Simulation summary

## marcasite-type ruthenium ditelluride
r2SCAN meta-GGA results
ρ: 8.53 g/cm³
signed distance to the hull of all other phases (positive above): -398 meV/atom
crystal binding energy relative to isolated atoms: 4.01 eV/atom
experiment: RuTe2 (pyrite, Pa-3): density = 9.066 g/cm³

## HgSnS3 (space group P21/m)
a fit to the RPA's screening (on r2SCAN's bands) results
range-separation parameter of the model dielectric function: 1.24 Å⁻¹

## Li2SnS3 (space group Cc)
HSE06 hybrid DFT results
computed band gap: 2.94 eV
experiment: Li2SnS3 (monoclinic, C2/c): band gap = 2.38 eV

## BaSrZrNbO6 (space group F-43m)
r2SCAN, from the optical spectrum results
plasma frequency of the Drude term: 3.48 eV

## ordered ZnGe0.5Si0.5P2 (space group I-4)
r2SCAN meta-GGA results
lattice thermal conductivity along the a axis at 300 K from the Boltzmann transport equation with r2SCAN: 31.45 W/(m·K)
b-axis lattice thermal conductivity at 300 K from the Boltzmann transport equation with r2SCAN: 31.45 W/(m·K)
lattice thermal conductivity along [001] at 300 K obtained by solving the BTE with r2SCAN force constants: 29.53 W/(m·K)
Λ50 at 300 K (phonon BTE, r2SCAN): 655.7 nm
mean κ_lat at 300 K with no phonon–isotope scattering (r2SCAN phonon BTE): 32.05 W/(m·K)
r2SCAN BTE 4ph share of heat-carrying phonon scattering at T = 300 K: 5.7 %

## TmCuIn2 (space group I4/mmm)
r2SCAN meta-GGA results
ρph(300 K) along the best-conducting direction (r2SCAN, SOC-corrected where applicable): 11.01 μΩ·cm

## BaZn2O3 (space group Cmc21)
DD-r2SCANH with spin-orbit coupling results
computed band gap: 4.55 eV

## (100) ZrVF6 surface (space group Fm-3m)
r2SCAN meta-GGA results
surface energy γ: 0.47 J m-2

## CaGaO(BO3) (space group Ccc2)
Boltzmann equation in r2SCAN results
relative coherence contribution to the lattice thermal conductivity at 300 K (BTE, r2SCAN): 13.71 %
ratio of maximum to minimum directional lattice thermal conductivity at 300 K from the Boltzmann transport equation with the r2SCAN functional: 1.36
lowest directional κL at 300 K (r2SCAN, phonon BTE): 3.00 W/(m·K)
r2SCAN Boltzmann-equation mean phonon linewidth relative to frequency at 300 K: 2.53 %
average κL (r2SCAN, 300 K): 3.46 W/(m·K)

## MgFeGaO4 (space group P4122)
r2SCAN+U results
bulk modulus: 191 GPa

## (011) In5SnSb3Te surface (space group C2221)
r2SCAN+rVV10 results
surface energy γ: 0.52 J m-2

## ScFeC2 (space group P4/nmm)
r2SCAN meta-GGA results
ρ: 5.00 g/cm³
signed distance to the hull of all other phases (positive above): 41 meV/atom
crystal binding energy relative to isolated atoms: 6.27 eV/atom
N(EF): 0.27 per eV per atom

## MgBeSn2P4 (space group I-4)
HSE06 with spin-orbit coupling where it matters, at 300 K results
n-type DOS effective mass md* at the HSE06 level: 0.49 m_e

## In3AlSb4 (space group P-43m)
G0W0@r2SCAN, with spin-orbit coupling where it matters, at 300 K results
valence-band density of states mass from G₀W₀: 0.57 m_e

## Dy(HCO2)3 (dysprosium(III) formate) (space group R3m)
r2SCAN+rVV10 results
remark: 4f levels left out
computed band gap: 4.49 eV

## (001) Ca2Au7Al3 surface (space group P2/m)
r2SCAN meta-GGA results
WF: 4.51 eV

## Y4N3 (space group R-3m)
GGA-PBEsol results
minimum eigenvalue of the electron-phonon resistivity tensor ρe-ph at 300 K: 16.66 μΩ·cm
resistivity anisotropy ρ_max/ρ_min: 7.02
resistivity due to phonon scattering at 77 K, calculated with Ziman's formula: 1.68 μΩ·cm
phonon-limited temperature coefficient of resistivity α (300 K): 0.441 % per K
electron momentum relaxation time at 300 K (Drude model): 24.1 fs
ħω_p (PBEsol): 2.95 eV

## Th4Ge3S (space group I4/mmm)
r2SCAN meta-GGA results
⟨ε2^inter⟩ (λ = 800–2500 nm): 10.5
spectrally averaged (700–1350 nm) volume-normalised absorption of a small nanosphere in water: 7.8 μm² per μm³
spectrally averaged (400–700 nm) volume-normalised absorption of a small nanosphere in water: 13.8 μm² per μm³

## TiReSi (space group P-62m)
r2SCAN meta-GGA results
volume: 14.3 Å³ per atom

## BiTeO4 (space group Cc)
r2SCAN+rVV10 results
ρ: 8.05 g/cm³
signed distance to the hull of all other phases (positive above): -13 meV/atom
crystal binding energy relative to isolated atoms: 4.04 eV/atom

## ZnSiAsP (space group I212121)
TASK results
excess of the minimum direct energy gap over Eg (DFT, TASK functional): 0.14 eV

## Fe2CoCu (space group I4/mmm)
Meep, on r2SCAN results
polarization extinction ratio (PER) of the wire grid at 193 nm: 13.0 dB
wire-grid transmittance T at λ = 193 nm: 26 %

## TaCo5 (space group Cmmm)
r2SCAN+rVV10 results
ΔHf: -0.01 eV/atom

## (021) Hf6N5 surface (space group C2/m)
GGA-PBEsol results
surface energy γ: 2.34 J m-2

## K2Mg3S4 (space group P2/c)
Kwant, on bands from HSE06 with spin-orbit coupling results
remark: or less, for an indirect gap, without phonons
peak forward tunneling current density: -6 log₁₀ of A/cm²
J_tunnel at 0.3 V reverse bias: -6 log₁₀ of A/cm²

## Zr4InC2 (space group Cmcm)
r2SCAN meta-GGA results
ρ: 6.86 g/cm³
signed distance to the hull of all other phases (positive above): 90 meV/atom
crystal binding energy relative to isolated atoms: 6.48 eV/atom
N(EF): 0.45 per eV per atom

## β-tin(II) tungstate
r2SCAN meta-GGA results
bulk modulus: 19 GPa
experiment: bulk modulus = 22.9 GPa (powder, synchrotron XRD in a diamond-anvil cell)

## TmCo2Ge2 (space group I4/mmm)
r2SCAN meta-GGA results
volume: 15.3 Å³ per atom

## Sc3Fe2Si3 (space group Cmcm)
r2SCAN meta-GGA results
shear modulus of elasticity: 85 GPa
tensile modulus: 203 GPa

## K2GeAs2 (space group Ibam)
HSE06 hybrid DFT results
computed band gap: 1.58 eV

## Sr3Nb4O12 (space group Im-3m)
r2SCAN, from the optical spectrum results
plasma frequency of the Drude term: 3.69 eV

## NdNiBr (space group P-3m1)
HSE06 hybrid DFT results
remark: 4f levels left out
computed smallest direct band-gap energy Eg,dir: 0.45 eV